DFT results

Formula, Symmetry, Functional, Mean atomic volume [Å³/atom], expt.
ordered In2Te0.5Se2.5, No. 74, r²SCAN+rVV10, 27.8, -
SrCuGe, No. 62, r2SCAN, 23.8, -
La2PF2, P-3m1, PBEsol, 20.2, -
PdTlSi, No. 198, r2SCAN, 21.1, -
Ge7Se12Cl4, No. 81, r²SCAN+rVV10, 27.4, -
Ra2Hf6N9, No. 14, r2SCAN, 15.3, -
WMo2C3, No. 194, r2SCAN, 10.6, -
RbAu, No. 194, r2SCAN, 52.7, "RbAu (Pm-3m): volume 34.41 Å³/atom (293 K, diffraction)"
Sc3TlSb2Te2, R-3m, r2SCAN, 28.5, -
Cu2Ti3O7, No. 2, r²SCANh, 12.2, -
Y8C3N, No. 166, r²SCAN+rVV10, 22.3, -
Nd11As12Se11, C2/m, r²SCAN+rVV10, 24.1, -
GeSb6Te2, No. 164, r²SCAN+D4, 29.3, -
Na2USiO6, No. 11, r2SCAN, 14.2, Na2USiO6 (I41/acd): volume 13.52 Å³/atom (diffraction)
Ta3CdP2S2, No. 166, r2SCAN, 18.2, -
CsZr3Te2, No. 129, r²SCAN+rVV10, 38.5, -
Nb4SiS4, No. 140, PBEsol, 26.8, -
Cs2Ba3Mn2Mo3O20, I-4, r2SCAN, 18.1, -
Ta3Pt2, I4/mmm, r2SCAN, 16.9, -
Ru2Rh3, No. 164, r2SCAN, 13.7, -
Ta2Ir2AlSb, I-42d, PBEsol, 18.7, -
MnSi2, No. 139, r2SCAN, 11.6, -
Ca15Eu(O2)16, No. 38, r2SCAN, 12.1, -
In31Sn8SbS32, R3, HSEsol, 26.4, -
AgCd15Ge15BiAs32, No. 81, HSEsol, 24.9, -
Ca6Y2O9, No. 162, r2SCAN, 14.5, -
ordered Zr0.75Ti0.25SnO3, No. 1, r2SCAN, 14.2, -
MgInO2, No. 166, r²SCAN+U, 13.4, -
Na4Sn3GeP4, P3m1, r²SCAN+rVV10, 24.4, -
Li4YMgN3, No. 21, r2SCAN, 11.5, -
CdCO3·H2O, No. 15, r²SCAN+rVV10, 9.8, -
Ta22TlGa5SnC16, No. 160, r2SCAN, 13.2, -